Calculated properties

cubic perovskite MoSrO₃ by PET-MAD-S 1.6 (machine-learned potential) -> speed of sound (longitudinal, polycrystalline) 6.697 km s⁻¹, transverse elastic wave velocity in the polycrystal 3.545 km s⁻¹, ΘD (elastic) 508.1 K; vs experiment: Debye temperature 510 K (polycrystal, 89% dense, from elastic constants, ultrasonic pulse-echo sound speeds)
Li2CaGe (Fm-3m) by PET-OMAD-S (machine-learned potential) -> speed of sound (longitudinal, polycrystalline) 4.840 km s⁻¹, transverse elastic wave velocity in the polycrystal 2.775 km s⁻¹, ΘD (elastic) 353.3 K
cubic TiBa₆O₈ (Fm-3m) by HSE06 -> speed of sound (longitudinal, polycrystalline) 5.049 km s⁻¹, transverse elastic wave velocity in the polycrystal 2.801 km s⁻¹, ΘD (elastic) 342.4 K
cubic Mo₃Ti (Fm-3m) by EAM (force field) -> speed of sound (longitudinal, polycrystalline) 6.286 km s⁻¹, transverse elastic wave velocity in the polycrystal 3.404 km s⁻¹, ΘD (elastic) 448.4 K
SC16 GaAs by r2SCAN -> speed of sound (longitudinal, polycrystalline) 4.859 km s⁻¹, transverse elastic wave velocity in the polycrystal 2.973 km s⁻¹, ΘD (elastic) 353.7 K; vs experiment: GaAs (F-43m): longitudinal speed of sound 5150 m/s, or 5.15 km/s, transverse speed of sound 3.35 km/s (300 K); GaAs (zincblende, F-43m): Debye temperature 340 K
cubic GaCsCl₃ (Fm-3m) by r2SCAN -> speed of sound (longitudinal, polycrystalline) 3.291 km s⁻¹, transverse elastic wave velocity in the polycrystal 1.801 km s⁻¹, ΘD (elastic) 194.7 K
cubic Ta₂TiNaO₆ (Fm-3m) by MACE-MPA-0 (machine-learned potential) -> speed of sound (longitudinal, polycrystalline) 6.342 km s⁻¹, transverse elastic wave velocity in the polycrystal 3.020 km s⁻¹, ΘD (elastic) 433.7 K
cubic Ta₂Mg₂O₇ (Fd-3m) by MACE-MPA-0 (machine-learned potential) -> speed of sound (longitudinal, polycrystalline) 6.708 km s⁻¹, transverse elastic wave velocity in the polycrystal 3.962 km s⁻¹, ΘD (elastic) 563.4 K